DFT results

Compound  Symmetry  Case  Method  Remark  Result  experimental value
Pd3Zn  P-6m2  -  rSCAN  -  volume per atom 14.6 A^3/atom  -
Mg2HgZn3S6  P3m1  -  GGA-PBEsol  without LO-TO splitting  maximum zone-center phonon frequency (no LO-TO splitting) 391 cm-1  -
orthorhombic InS  Pnnm  -  rev-vdW-DF2  -  volume per atom 23.7 A^3/atom  volume = 23.29 Å³/atom (diffraction)
Cu2ZnCl4  P-42m  -  HSE06 hybrid DFT  -  calculated electronic band gap 3.12 eV  -
Pd2AuIn  P4/mmm  -  PET-OMat-S (machine-learned potential)  -  lowest zone-center optical phonon frequency (negative if imaginary) 90.89 cm-1  -
CaPbTeBr2  P2/m  -  r2SCAN meta-GGA  -  hole effective mass (harmonic mean over directions) 1.132 mₑ  -
InAlP2  P3m1  under 2 GPa pressure  HSE06 hybrid DFT  -  calculated lowest direct band-gap energy E_dir 2.556 eV  Al0.5In0.5P (alloy, F-43m): smallest direct gap = 2.69 eV (film, 5 K)
MgZnYSi2  Pmmm  -  HSE06 hybrid DFT  doubtful: the cell and its end members may not have kept one structure  Mg2YSi2–Zn2YSi2 mixing energy (P4/mmm endmembers as reference) -13.13 meV atom⁻¹  -